First-principles data

Task: estimate the mBEEF result for Cd2ZnS2Te [Cm].
Answer: calculated band gap 0.21 eV

Task: estimate the HSE06 hybrid DFT result for ThCs₂I₆ [Fm3̄m].
Answer: calculated band gap 4.04 eV

Q: What does r2SCAN meta-GGA give for the (100) surface of ZrAl2Si [I4/mmm] (9.6 Å film)?
A: The calculated band gap is 0.00 eV.

Q: What does HSE12s give for a (110)-oriented surface of AgCuSn [F-43m] (10.7 Å film)?
A: The calculated band gap is 0.00 eV.

Task: estimate the HSE06 hybrid DFT result for a film with its surfaces parallel to the (001) planes of ScZr<sub>8</sub> (about 9 Å thick).
Answer: calculated band gap 0.00 eV

Q: What does r2SCAN meta-GGA give for ScZrZn2 [P4/mmm]?
A: The calculated band gap is 0.00 eV.

Q: What does HSE12s+SOC give for a (001)-oriented surface of TaCuGe [Pnma] (3.7 Å film)?
A: The calculated band gap is 0.00 eV.

Task: estimate the HSE06+D3(BJ) result for a nanosheet of 4H(a)-TaSe<sub>2</sub> (1 layer).
Answer: calculated band gap 0.00 eV
As measured, bulk TaSe2 (P63/mmc) has a band gap of 0 eV (a metal, no gap).